Q: What does PBE0 give for SrNiF6 (#166) (-4.5% biaxial strain in the (11-20) plane)?
A: The calculated energy band gap is 4.58 eV.

Q: What does PET-MAD-S 1.6 (machine-learned potential) give for KTlSi (P-6m2)?
A: The lowest zone-centre optic mode frequency (negative when imaginary) is 27.40 cm⁻¹.

Q: What does HLE16 give for PbSi5 (#12) (-1.2% biaxial strain in the (001) plane)?
A: The calculated smallest direct gap is 0.496 eV.

Q: What does r2SCAN+rVV10 give for Ni4PdPt3 (#139)?
A: The density of states N(E) averaged over approximately EF ± 0.2 eV is 0.997 states/eV per atom, the spin polarization near the Fermi level is -63.60 % and the maximum local spin moment is 0.943 μB.

Task: estimate the DFT (r2SCAN) result for Ba3HfSnPbO9 (P3m1).
Answer: heat of formation -2.68 eV/atom

Q: What does hybrid DFT (HSE06) give for CGe2Si5 (#121) (+1.5% shear strain between [110] and [001]) (remark: without LO-TO splitting)?
A: The highest phonon wavenumber at q = 0 (without LO–TO splitting) is 695 cm⁻¹.

Q: What does r2SCAN+D3(BJ) give for ZrS2 (P63mc) (remark: without LO-TO splitting)?
A: The highest phonon wavenumber at q = 0 (without LO–TO splitting) is 353 cm⁻¹.
When ZrS2 (P-3m1) is measured, the highest zone-centre phonon is 335 cm⁻¹ (Raman at room temperature).

Task: estimate the MACE-MPA-0 (machine-learned potential) result for Ba2Y2LiAg3 (#107) (-1.5% uniaxial strain along [001], other dimensions held).
Answer: lowest zone-centre optic mode frequency (negative when imaginary) 41.65 cm⁻¹

Task: estimate the SevenNet-l3i5 (machine-learned potential) result for aluminium selenide (#109).
Answer: heat of formation -0.85 eV/atom
Experimentally, Al2Se3 (phase not stated) has a formation enthalpy of -135 kcal/mol (298 K).

Q: What does MS2 give for LiRhSe2 (#164)?
A: The atomic volume is 17.9 A^3/atom.

Task: estimate the DFT-LDA result for Hf3ZrC (Pm-3m).
Answer: density of states N(E) averaged over approximately EF ± 0.2 eV 1.147 states/eV per atom

Q: What does vdW-DF2 give for Mg2LaZn2 (I4/mmm) (-2% biaxial strain in the (110) plane) (remark: doubtful: the differences between the cells may be largely numerical noise or rounding; without LO-TO splitting)?
A: The highest phonon wavenumber at q = 0 (without LO–TO splitting) is 289 cm⁻¹.